Computed values

When a free-standing 2D crystal of Au2 F8 Mg1 [C2/m] (thickness of 2 layers) is calculated with HISS+SOC, the calculated band gap is 5.10 eV.
We ran HSE06+D3(BJ) on a free-standing 2D crystal of F1 Se1 Te1 [P-1] (thickness of 3 layers) and found that its calculated band gap is 0.00 eV.
When the ordered ZrSb0.5P0.5(11-20) surface [P63/mmc] (9.5 Å thick layer) is calculated with DFT (r2SCAN), the calculated band gap is 0.00 eV.
When O1 Zn1 [Cm] is calculated with hybrid DFT (HSE06), the calculated band gap is 2.43 eV. In the lab, O1 Zn1 (phase not stated) shows a band gap of 3.2 eV (near room temperature).
We ran hybrid DFT (HSE06) on a (11-20)-oriented film of Pd1 Sb1 Sr1 (thickness: approx. 9 Å, indexing: ordered cell, substitution: As for outermost Sb) and found that its calculated band gap is 0.00 eV.
We ran hybrid DFT (HSE06) on As1 Fe2 Pt2 Sb3 Zr4 [C2] and found that its calculated band gap is 1.52 eV.
We ran hybrid DFT (HSE06) on the As1 Bi1 Ga2(110) surface [I-42d] (10.6 Å thick layer) and found that its calculated band gap is 0.98 eV.
We ran DFT (r2SCAN) on the Ba1 F1 P1 Ru1(101) surface [P4/nmm] (11.2 Å thick layer) and found that its calculated band gap is 0.00 eV.
When a (101)-oriented film of Al1 Rh5 (parent-cubic {331} orientation, thickness of about 11 Å, with replacement of the outermost rhodium by copper) is calculated with hybrid DFT (HSE06), the calculated band gap is 0.00 eV.
We ran AM05 on the (110) surface of Mg4ZrAg5 [P4/mmm] (8.9 Å film) and found that its calculated band gap is 0.00 eV.
When Ag8 Sn1 [I4/mmm] is calculated with DFT (PBEsol), the calculated band gap is 0.00 eV.
We ran DFT (r2SCAN) on the Al5 Fe1(001) surface [Pmma] (6.9 Å thick layer) and found that its calculated band gap is 0.00 eV.
We ran DFT (PBEsol) on Bi2 Co1 Hf4 Zr2 [Amm2] and found that its calculated band gap is 0.00 eV.
We ran DFT (PBEsol) on a (001) film of Ta4NbC5 (about 9 Å thick, with Hf for the outermost Ta) and found that its calculated band gap is 0.00 eV.
We ran hybrid DFT (HSE06) on the (110) surface of Heusler HfNi2Al [Fm-3m] (6.4 Å film) and found that its calculated band gap is 0.00 eV. In the lab, bulk HfNi2Al (Fm-3m) shows a band gap of 0 eV (a metal, no gap).
We ran hybrid DFT (HSE06) on the (110) surface of Ir4Rh [I4/m] (8.5 Å film) and found that its calculated band gap is 0.00 eV.
We ran hybrid DFT (HSE06) on the Ba1 In5 Y4(110) surface [P4/mmm] (10.7 Å thick layer) and found that its calculated band gap is 0.00 eV.
We ran DFT (r2SCAN) on the Ga5 La4 Y1(110) surface [P4/mmm] (5.2 Å thick layer) and found that its calculated band gap is 0.00 eV.
We ran DSH on ordered MgS0.2Se0.8 [I-4] and found that its calculated band gap is 4.51 eV.
When a (100)-oriented film of Au1 Ni2 Zn1 (thickness: approx. 8 Å, indexing: ordered cell, substitution: Ag for outermost Au) is calculated with DFT (PBEsol), the calculated band gap is 0.00 eV.
When Ba2 Ca1 O4 Sr1 [P4/mmm] is calculated with hybrid DFT (HSE06), the calculated band gap is 3.55 eV.
When the (11-20) surface of LaZrSbO6 [P312] (8.1 Å film) is calculated with HSE12s, the calculated band gap is 4.52 eV.
When the Ni1 Pd2 Sn4(10-11) surface [R-3m] (7.2 Å thick layer) is calculated with hybrid DFT (HSE06), the calculated band gap is 0.00 eV.
We ran DFT (PBEsol) on stannite Zn2CuGaSe4 and found that its calculated band gap is 0.55 eV.
When the Ni2 Se3(0001) surface [R-3c] (7.8 Å thick layer) is calculated with DFT (PBEsol), the calculated band gap is 0.00 eV.
When Au6Ag5In [Immm] is calculated with AM05, the calculated band gap is 0.00 eV.
We ran HSE12 on Ca2PBr [R-3m] and found that its calculated band gap is 2.53 eV.
We ran optB88-vdW on the Al4 Mg2 Sr3(010) surface [C2/m] (7.2 Å thick layer) and found that its calculated band gap is 0.00 eV.
When the La5 Ru1 Sn2(010) surface [Pbam] (18.7 Å thick layer) is calculated with hybrid DFT (HSE06), the calculated band gap is 0.00 eV.
We ran DFT (r2SCAN) on the (100) surface of Sn4GeTe5 [I4] (14.7 Å film) and found that its calculated band gap is 0.75 eV.
When Cu2 In1 Ni1 [P4/nmm] is calculated with HISS, the calculated band gap is 0.00 eV.
We ran hybrid DFT (HSE06) on the ordered LiTe0.5S1.5(001) surface [P21/c] (3.8 Å thick layer) and found that its calculated band gap is 2.87 eV. Experimentally, bulk LiTe0.5S1.5 (P21/c) has a band gap of 1.95 eV (powder, diffuse reflectance).